Calculated properties

Within DFT (r2SCAN), tetragonal Cu2FeMnP2 in P4222, #93 is found to have a largest site-resolved magnetic moment of 3.37 μ_B, a net magnetization of 0.00 T, a magnitude of the spin polarisation P at the Fermi energy of 0.0 % and a lowest energy among non-FM spin configurations, referenced to FM of -182 meV per magnetic atom.

Within DFT (r2SCAN), pyrochlore Os2Hg2O7 is found to have a ΔEf of -0.90 eV per atom.

orthorhombic Cd2IrCe in Cmcm, #63 was studied in DFT (r2SCAN), where its volume equals 21.8 Å³/atom.

Within DFT (r2SCAN), monoclinic RhLiGe2O6 in C2/c, #15 is found to have a crystal density of 5.37 g/cm³, an energy relative to the most stable decomposition products of 72 meV/atom and a cohesive energy per atom of 4.83 eV per atom.

Within DFT (r2SCAN), tetragonal FeAs in P4/nmm, #129 is found to have a calculated bandgap energy of 0.00 eV. Measurements on FeAs (Pnma) find a band gap of 0 eV (metallic, no gap).

Within DFT (PBE), rhombohedral AlCuF6 in R32, #155 is found to have a volume of 11.9 Å³/atom.

Within r²SCAN+rVV10, orthorhombic Mg7Si2Sb2 in Cmm2, #35 is found to have a crystal density of 2.89 g/cm³, an energy relative to the most stable decomposition products of 46 meV/atom and a cohesive energy per atom of 2.83 eV per atom.

Within DFT (r2SCAN), triclinic TaBi3O7 in P-1, #2 is found to have a volume of 14.9 Å³/atom.

trigonal NbAl2LaBa2O9 in P-3m1, #164 was studied in r²SCAN, from the elastic constants, where its polycrystalline longitudinal sound velocity equals 7.11 km s⁻¹, its vt (polycrystal) equals 4.09 km s⁻¹ and its Debye temperature (TD) derived from the elastic tensor equals 584 K.

monoclinic TaNa3O4 in C2/c, #15 was studied in DFT (r2SCAN), where its crystal density equals 5.48 g/cm³, its energy relative to the most stable decomposition products equals -95 meV/atom and its cohesive energy per atom equals 5.33 eV per atom.

Within r²SCAN+rVV10 with independent particles and HSE06's gap, tetragonal LiNaRb2Te2 in P-4m2, #115 (gap: HSE06, wavelength: 589, thickness: 500) is found to have an ε∞ (IPA) of 4.23.

cubic Ti2CdS4 in Fd-3m, #227 was studied in DFT (r2SCAN), where its ΔEf equals -1.35 eV per atom.

Within DFT (PBE), rhombohedral Mn3BiF12 in R-3, #148 is found to have a largest site-resolved magnetic moment of 3.19 μ_B, a net magnetization of 0.53 T and a lowest energy among non-FM spin configurations, referenced to FM of 14.6 meV per magnetic atom.

tetragonal VRh2Sb in I4/mmm, #139 was studied in DFT (PBE), where its ΔEf equals -0.36 eV per atom.

rhombohedral WVC2 in R3m, #160 was studied in DFT (PBE), where its net spin moment equals 0.00 μB/atom.

monoclinic FeO in P2, #3 was studied in r²SCAN+U, where its largest site-resolved magnetic moment equals 3.40 μ_B, its net magnetization equals 0.00 T and its lowest energy among non-FM spin configurations, referenced to FM equals -45.2 meV per magnetic atom. As measured, FeO (Fm-3m) has an ordered moment of 4.03 μB (for Fe, for the composition Fe₀.₉₉O, at 8 K, by neutron diffraction, on a powder).